formula, space group, case, experimental value, theory, remark, result
Au7Ni2, P-31m, -, -, HSE, -, calculated E_gap 0.00 eV
tetragonal Au4W, "I4/m, tetragonal", -, -, WC, -, calculated E_gap 0.00 eV
C4H4N8O2, P21/c, at 6 GPa, -, HSE06+D3(BJ), -, calculated lowest direct band-gap energy E_dir 3.360 eV
cotunnite hafnium(IV) oxide, -, -3% biaxial strain in the (001) plane, "unstrained HfO2 (monoclinic, P21/c): smallest direct gap 5.61 eV (powder, 300 K, diffuse reflectance)", mTASK, -, calculated lowest direct band-gap energy E_dir 4.699 eV
monoclinic HfS8Sn2Zr, "P2/m, monoclinic", -, -, HSE06+D3, -, calculated lowest direct band-gap energy E_dir 1.686 eV
orthorhombic CdGeSe4Sr, "Ama2, orthorhombic", -, -, GGA-PBEsol, -, harmonic average of the effective mass of holes over crystal directions 0.634 m₀
corundum-type divanadium trioxide, "R-3c, rhombohedral", -, "a = 4.954, c = 13.989 Å (295 K, powder XRD), density 4.843 g/cm³ (corundum)", r²SCAN, -, a-axis length 4.981 angstrom; unit-cell edge length c 14.04 angstrom; crystal density 4.949 g/cc; mean nearest-neighbour (NN) spacing 1.974 angstrom; shortest O–neighbor distance in the first coordination shell 1.974 angstrom; maximum distance from O to its first-shell neighbors 2.069 angstrom
Ta3WTi2C6, P-3m1, +1% uniaxial strain along [11-20], -, r²SCAN+rVV10, -, DOS within ~0.4 eV of E_F 0.316 states/eV per atom; energy relative to the unstrained structure 1.688 meV/atom; axial stress under uniaxial loading (tensile positive) 4.970 GPa
orthorhombic CdCsF5Rb2, "Immm, orthorhombic", "-2.25% biaxial strain in the (100) plane, other dimensions held", -, r²SCAN, -, energy relative to the unstrained structure 7.541 meV/atom; average in-plane stress (tensile positive) -2.319 GPa
wurtzite aluminium antimonide, -, -, "AlSb (F-43m): shear modulus 33 GPa (polycrystal, 298 K), Poisson's ratio 0.268 (isotropic average of measured elastic constants), Knoop hardness 4 GPa; AlSb (zincblende, F-43m): Young's modulus 79.4 GPa (isotropic polycrystal average)", GGA-PBEsol, -, G_VRH 28.01 GPa; Hill Young's modulus E_H 71.60 GPa; ΔE (vs. Pa-3 phase) -79.66 meV/atom; Hill-averaged Poisson ratio 0.278; estimated Vickers hardness (empirical correlation) 4.229 GPa
orthorhombic BaCsI3, "Cmcm, orthorhombic", -, -, HSE, -, calculated E_gap 4.76 eV
monoclinic Ca2SiTe4, "P2_1/m, monoclinic", -, -, TM, -, harmonic average of the effective mass of holes over crystal directions 0.417 m₀
Ga2F3, C2/m, at 8 GPa, -, GLLB-SC, -, harmonic average of the effective mass of holes over crystal directions 1.436 m₀
orthorhombic CdO2Sn, "Pmm2, orthorhombic", at 8 GPa, -, r²SCAN+rVV10, -, volume per atom 14.8 Å^3/atom
Ni5Sn, C2/m, -, -, PBEsol+DMFT, -, long-time d-shell moment in the paramagnet (maximum over sites) 0.205 Bohr magnetons; max. instantaneous d moment 1.009 Bohr magnetons; ratio of the quasiparticle effective mass to the band mass 1.841
monoclinic FeS5TeV2, "Cm, monoclinic", -, -, rVV10, -, net spin moment 0.23 μB per atom
ZnSnAs2, Pmm2, -, ZnSnAs2 (I-42d): volume 25.04 Å³/atom (diffraction), GGA-PBEsol, -, volume per atom 25.1 Å^3/atom
rhombohedral AgF2H, "R-3m, rhombohedral", at 8 GPa, -, GW (G0W0 from PBE), -, calculated lowest direct band-gap energy E_dir 3.800 eV
trigonal Al4AsGa2P5, "P3m1, trigonal", -, -, GGA-PBEsol, -, C13 42.98 GPa; C33 164.8 GPa; C44 41.00 GPa; median optical transition energy 4.453 eV; Hill-averaged Poisson ratio 0.264; estimated Vickers hardness (empirical correlation) 7.060 GPa
tetragonal InSn3, "I-42d, tetragonal", -, -, AM05, -, DOS within ~0.2 eV of E_F 0.423 states/eV per atom
monoclinic Cs2KRbS6, "Cm, monoclinic", -, -, GGA-PBEsol, -, lowest zone-center optical phonon frequency (negative if imaginary) 39.98 1/cm; average ε_∞ 4.135; orientationally averaged refractive index in the long-wavelength limit 2.034
tetragonal Cl4FFeK2, "P4/mmm, tetragonal", -, -, SevenNet-0 (machine-learned potential), not the ground state, bulk modulus B 19 GPa
tetragonal In4La3Y, "P4/mmm, tetragonal", -, -, GGA-PBEsol, -, DOS within ~0.2 eV of E_F 0.555 states/eV per atom
tetragonal CdCo2MgTe4, "I-4m2, tetragonal", -, -, BEEF-vdW, doubtful: it includes the strain energy of another functional's geometry, ΔH_f -0.06 eV/atom